Calculated properties

| formula | symmetry | theory | result | experiment |
|---|---|---|---|---|
| CuGeAsTe | I212121 | HSE06 hybrid DFT | calculated minimum direct energy gap 0.49 eV | - |
| barium yttrium oxide | No. 62 | HSE06 hybrid DFT | calculated minimum direct energy gap 4.84 eV | - |
| wolframite-type ScNbO4 | P2/c | HSE06 hybrid DFT | calculated minimum direct energy gap 5.22 eV; calculated energy gap including spin-orbit interaction 5.20 eV; density 4.83 g/cm³; ΔE vs. competing phases -51 meV per atom | band gap 4.8 eV (monoclinic wolframite-type, powder, UV-vis diffuse reflectance), optical gap 4.8 eV (from a fit with excitons, not a Tauc plot, at room temperature, by diffuse reflectance, on a powder) |
| BGGSe | No. 1 | HSE06 hybrid DFT | calculated minimum direct energy gap 2.88 eV; calculated energy gap including spin-orbit interaction 2.79 eV; density 4.95 g/cm³; ΔE vs. competing phases 20 meV per atom | BaGa2GeSe6 (alloy, R3): band gap 2.22 eV; BaGa2GeSe6 (trigonal, R3): density 5.201 g/cm³ (X-ray density) |
| orthorhombic ZnSiN2 | Pna21 | HSE06 hybrid DFT | calculated minimum direct energy gap 5.16 eV | - |
| BeGa2Te4 | No. 82 | r²SCANh | calculated minimum direct energy gap 2.03 eV; calculated energy gap including spin-orbit interaction 1.45 eV; density 5.44 g/cm³; ΔE vs. competing phases -6 meV per atom | - |
| Ga5As3Te3 | No. 25 | HSE06 hybrid DFT | calculated minimum direct energy gap 0.43 eV | - |
| Sr2SiS4 | No. 4 | HSE06 hybrid DFT | calculated minimum direct energy gap 4.15 eV | Sr2SiS4 (P21/m): optical gap 4.35 eV (roughly, the onset of absorption, at an unstated temperature, by diffuse reflectance, on a powder) |
| lithium orthovanadate | No. 31 | HSE06 hybrid DFT | calculated minimum direct energy gap 5.95 eV; density 2.68 g/cm³; ΔE vs. competing phases -153 meV per atom | optical gap 3.87 eV (single crystal, UV-visible transmission edge) |
| Cu2CdO4 | No. 88 | HSE06 hybrid DFT | calculated minimum direct energy gap 1.75 eV; calculated energy gap including spin-orbit interaction 1.75 eV | - |
| m-lithium zirconate | - | PBE0 | calculated minimum direct energy gap 6.35 eV; density 4.20 g/cm³; ΔE vs. competing phases 8 meV per atom | smallest direct gap 5.5 eV (powder, UV-vis diffuse reflectance), density 4.15 g/cm³ |
| K3Sc(BO3)2 | No. 164 | r²SCAN0 | calculated minimum direct energy gap 5.50 eV; density 2.82 g/cm³; ΔE vs. competing phases -19 meV per atom | - |
| CdGa4Sb4S | No. 8 | HSE06 hybrid DFT | calculated minimum direct energy gap 0.91 eV | - |
| NiGeF6 | No. 148 | r²SCAN+U | calculated minimum direct energy gap 5.30 eV | - |
| MgSc2O4 | No. 227 | r2SCAN meta-GGA | calculated minimum direct energy gap 4.46 eV | - |
| K2GeSe4 | No. 14 | HSE06 hybrid DFT | calculated minimum direct energy gap 2.79 eV | - |
| ferroelectric lithium tantalate | - | HSE06 hybrid DFT | calculated minimum direct energy gap 5.46 eV | smallest direct gap 4.9 eV (298 K) |
| ZnTe | F-43m | HSE06 hybrid DFT | calculated minimum direct energy gap 2.23 eV; calculated energy gap including spin-orbit interaction 1.92 eV | band gap 2.25 eV (cubic, 300 K), band gap 2.26 eV (cubic, 300 K) |
| Ag2InAlSe4 | I-4 | HSE06+D3 | calculated minimum direct energy gap 1.70 eV; calculated energy gap including spin-orbit interaction 1.64 eV; density 5.53 g/cm³; ΔE vs. competing phases 0 meV per atom | - |
| GeAsSe | Pnna | HSE06 hybrid DFT | calculated minimum direct energy gap 2.38 eV | - |
| BaSn3S4 | No. 6 | HSE06 hybrid DFT | calculated minimum direct energy gap 1.27 eV | - |
| Ca2Ga2O5 | No. 46 | HSE06 hybrid DFT | calculated minimum direct energy gap 4.02 eV | - |
| Cd4ZnO5 | No. 160 | HSE06 hybrid DFT | calculated minimum direct energy gap 1.10 eV; density 6.41 g/cm³; ΔE vs. competing phases 60 meV per atom | Cd0.8Zn0.2O (alloy, Fm-3m): optical gap 2.52 eV (film, Optical gap) |
| NaZn4As3 | No. 166 | r²SCAN+rVV10 | calculated minimum direct energy gap 0.43 eV | - |